Crystal; Space group; System; expt.; Method; Plasma energy of the free electrons [eV]
TaSe2; C2/m; -; TaSe2 (P63/mmc): plasma energy = 0.746 eV (along c, from the spectral weight below 2,000 cm⁻¹, by infrared reflectivity, on a single crystal); r2SCAN, from the optical spectrum; 2.80
MgSc3CrZr3N8; P2/m; -; -; r2SCAN, from the optical spectrum; 2.95
CuRe2O6; Immm; -; -; r2SCAN, from the optical spectrum; 4.10
Cu11CoIn4S16; P-4m2; -; -; r2SCAN+rVV10, from the optical spectrum; 1.90
Zr6Al5C9; P6_3/mmc; -; -; r2SCAN+rVV10, from the optical spectrum; 3.11
La4MgRu; F-43m; -; -; r2SCAN, from the optical spectrum; 1.28
CaTi3N4; P6_3/mmc; -; -; r2SCAN, from the optical spectrum; 2.22
NbMo2Al; Ama2; -; -; r2SCAN, from the optical spectrum; 2.75
Mg3Cd5SbN; P4mm; wavelength: 800, thickness: 10; -; r2SCAN, from the optical spectrum; 4.56
SrCa2LaIr; P4/mmm; -; -; r2SCAN, from the optical spectrum; 2.71
Y5Ge6; Cmmm; -; -; r2SCAN, from the optical spectrum; 3.26
MgZrTi2N4; P4/mmm; -; -; r2SCAN, from the optical spectrum; 5.53
LiMg4Pd4GeSb3; Pmm2; -; -; r2SCAN+rVV10, from the optical spectrum; 4.59
Tm5Mg2S8; Immm; -; -; r2SCAN, from the optical spectrum; 4.07
PrNi12B6; Cmc2_1; -; -; r2SCAN, from the optical spectrum; 2.39
Cu6ZnGe2; P-62m; -; -; r2SCAN, from the optical spectrum; 6.59
BaAg6Mg2Ge4O12; C2/m; -; -; r2SCAN, from the optical spectrum; 3.50
CaY3Te3I2; P3m1; -; -; r2SCAN+rVV10, from the optical spectrum; 2.32
Li2AuSn2; I4_1/amd; -; -; r2SCAN, from the optical spectrum; 5.91
KLiBa2Ag2Te6; Pmmn; -; -; r2SCAN+rVV10, from the optical spectrum; 4.15
Sr3NdGe4O12; P4/mmm; -; -; r2SCAN+rVV10, from the optical spectrum; 3.39
SrCuAsF; P4/nmm; -; -; r2SCAN+rVV10, from the optical spectrum; 3.51
ScTe3; Cmcm; -; -; r2SCAN+rVV10, from the optical spectrum; 6.04
Sc7O2N5; C2/m; -; -; r2SCAN, from the optical spectrum; 4.72
LaZnO; R-3m; -; -; r2SCAN, from the optical spectrum; 3.64
Li4MgHf15N20; P4/m; -; -; r2SCAN, from the optical spectrum; 5.08
Ca4YN3; R-3m; -; -; r2SCAN, from the optical spectrum; 2.57
Na2Nd3Te2Se3; R3m; wavelength: 633, thickness: 10; -; r2SCAN, from the optical spectrum; 2.23
Ba3Bi2O; Cmcm; -; -; r2SCAN+rVV10, from the optical spectrum; 3.64
Mg3Hf2N4; R-3m; wavelength: 633, thickness: 10; -; PBEsol, from the optical spectrum; 3.32
ThTe2S; Cmcm; -; -; r2SCAN+rVV10, from the optical spectrum; 5.57
Cu2SCl; P-3m1; -; -; r2SCAN, from the optical spectrum; 2.52